Calculated properties

ordered Si<sub>2.5</sub>Ge<sub>0.5</sub>C<sub>2</sub> in I-4, tetragonal / rev-vdW-DF2 (remark: doubtful) / effective mass of electrons 0.25 m_0
SnHfO<sub>2</sub>S in P4/mmm, tetragonal, at 4 gigapascals / r2SCAN / calculated minimum direct energy gap 0.835 eV
CdHgZn2Te4 in R3m / PBEsol / atomic volume 31.1 Å³ per atom
AlBPSb in R3m, rhombohedral / PBEsol+D3(BJ) / reciprocal of the direction-averaged inverse hole effective mass 0.255 m_0
Li2InSb in P4/mmm / PET-OMat-S (machine-learned potential) / modulus of rigidity (Hill average) 18.32 GPa / Young's modulus (Voigt–Reuss–Hill average) 47.08 GPa / C11 58.74 GPa / C12 35.58 GPa / C13 22.24 GPa / C33 53.93 GPa
Hf<sub>7</sub>V in P-6m2, hexagonal / BLYP (remark: doubtful: it includes the strain energy of another functional's geometry) / formation energy 0.13 eV per atom
TaWN<sub>2</sub> in Cm, monoclinic, under biaxial strain of -1.6% in the (001) plane / r2SCAN / density of states N(E) averaged over approximately E<sub>F</sub> ± 0.4 eV 0.346 states/eV per atom / E(ε) − E(0) 11.10 meV per atom / average in-plane normal stress (+ tensile, − compressive) -9.165 GPa
MgCd2CoO4 in Cm / PBEsol / atomic volume 13.7 Å³ per atom
Tc<sub>2</sub>N<sub>3</sub>F<sub>3</sub> in C2, monoclinic / PBEsol (remark: doubtful) / nearest-neighbor distance averaged over all atoms 1.821 Å
ordered NaBr<sub>0.75</sub>Cl<sub>0.25</sub> in Pm-3m, cubic, under biaxial strain of +2% in the (001) plane / LDA (VWN) / reciprocal of the direction-averaged inverse hole effective mass 1.008 m_0
SnSi7Ge8 in P-4m2, at 6 GPa / PBE0@PBE / calculated minimum direct energy gap 1.285 eV
WMoS<sub>2</sub>Se<sub>2</sub> in P3m1, trigonal / PBE0@PBE / calculated minimum direct energy gap 2.504 eV; vs expt.: WMoS2Se2 (alloy, P63/mmc): optical gap = 1.74 eV (nanostructure, UV-Vis absorbance)
Ag<sub>2</sub>CoSnO<sub>4</sub> in C2/m, monoclinic, ferromagnetic (010) planes stacked antiferromagnetically / LDA (remark: doubtful) / density of states N(E) averaged over approximately E<sub>F</sub> ± 0.4 eV 0.521 states/eV per atom
CoNiCuAl3 in Pm, -1.5% biaxial strain in the (010) plane / PBEsol / longest Al–neighbour distance in the first coordination sphere 3.011 Å / lattice strain perpendicular to the (010) planes 2.040 %
Al<sub>2</sub>O<sub>3</sub> in R-3, rhombohedral, +1% [0001] uniaxial strain / rigid-ion Morse (force field) / atomic volume 8.7 Å³ per atom; vs expt.: unstrained Al2O3 (R-3c): volume = 8.47 Å³/atom (diffraction)
PbZrO<sub>3</sub> in Amm2, orthorhombic / MS2 (remark: doubtful: it includes the strain energy of another functional's geometry) / formation energy -2.62 eV per atom
In5AlP6 in Pm, +0.5% biaxial strain in the (001) plane / PBE / a 7.235 Å / length of lattice vector b 4.179 Å / length of lattice vector c 10.15 Å / mass density 4.255 g/cm3 / nearest-neighbor distance averaged over all atoms 2.515 Å / minimum first-shell coordination distance d<sub>min</sub> of In 2.557 Å
NbCoAl<sub>2</sub> in P4/mmm, tetragonal, sheared by +1.5% between the [110] and [001] axes / PBEsol / nearest-neighbor distance averaged over all atoms 2.695 Å / minimum first-shell coordination distance d<sub>min</sub> of Al 2.695 Å / longest Al–neighbour distance in the first coordination sphere 2.724 Å
LaLuAl<sub>2</sub>O<sub>6</sub> in P4/mmm, tetragonal, at 3 gigapascals / PBE / atomic volume 10.3 Å³ per atom
ordered Bi<sub>2</sub>S<sub>1.5</sub>Te<sub>1.5</sub> in Immm, orthorhombic, at 2 gigapascals / revPBE / density of states N(E) averaged over approximately E<sub>F</sub> ± 0.2 eV 0.635 states/eV per atom
CdMg2ZnS3Se in Cm, -1.2% biaxial strain in the (001) plane / PBEsol / reciprocal of the direction-averaged inverse hole effective mass 0.476 m_0 / E(ε) − E(0) 1.310 meV per atom / average in-plane normal stress (+ tensile, − compressive) -0.707 GPa
GeSi2O6 in C2 / PBEsol0 / calculated minimum direct energy gap 7.375 eV
Mg<sub>5</sub>ZnO<sub>6</sub> in P31m, trigonal, biaxially strained by +3% in the (10-10) plane, cell otherwise fixed / r2SCAN / effective mass of electrons 0.34 m_0
Zn4GeSi3N8 in P-4, +0.8% biaxial strain in the (110) plane / LDA / atomic volume 10.4 Å³ per atom